First-principles data

## LiNbSe3 (R-3c)
PBEsol results
E_form: -0.71 eV/atom

## orthorhombic ordered TiGa0.75Al0.25 (Pmmm)
rSCAN results
remark: doubtful: it includes the strain energy of another functional's geometry
E_form: -0.52 eV/atom

## monoclinic ZrTi2N3 (C2/c)
PET-OMat-S (machine-learned potential) results
E_form: -1.75 eV/atom

## cubic Mn2SiO4 (Fd-3m)
PBEsol results
remark: not the ground state; doubtful
density of states within about 0.4 eV of the Fermi energy: 0.242 states/eV per atom
spin polarization near EF: 45.73 %

## ZrTi3O8 (Cmmm)
LDA results
hole conductivity effective mass (directional harmonic mean): 2.425 mₑ

## L10 MnGa (P4/mmm)
PBE results
E_form: -0.13 eV/atom

## GeSi3O8 (C2/m), -1.6% biaxial strain in the (001) plane
PBEsol results
remark: without LO-TO splitting
highest optical phonon frequency at Γ: 913 cm^-1

## tetragonal Hf2TiSiO8 (I-4m2), strained +2.4% in shear between [110] and [001]
PBEsol results
remark: without LO-TO splitting
highest optical phonon frequency at Γ: 963 cm^-1

## ilmenite TiFeO3
PBE results
density of states within about 0.2 eV of the Fermi energy: 0.395 states/eV per atom
spin polarization near EF: -100 %
largest local spin magnetic moment μ_spin: 3.499 Bohr magnetons
experimental value: ordered moment = 4 μB (ilmenite, for Fe)

## trigonal ordered W0.5Mo0.5S1.5Se0.5 (P3m1), +1.2% (0001) biaxial strain
PBE+D3(BJ) results
average volume per atom: 18.3 A^3/atom

## monoclinic Na2In2GeS6 (Cc)
PBEsol results
unit-cell edge length a: 12.05 Å
cell length b: 7.910 Å
cell length c: 12.27 Å
ρ: 3.243 g/cm3
average nearest-neighbour interatomic distance: 2.405 Å
angle between the a and c axes of the conventional cell: 108.8 deg
experimental value: a = 12.165, b = 7.821, c = 12.236 Å (single crystal, 293 K, single-crystal X-ray diffraction, on the paper's own axes), density = 3.256 g/cm³ (monoclinic, from X-ray cell)

## Ru (Fm-3m)
GFN1-xTB (tight binding) results
Debye temperature from elastic constants: 481.4 K
experimental value: Ru (hexagonal, P63/mmc): Debye temperature = 600 K (approximate)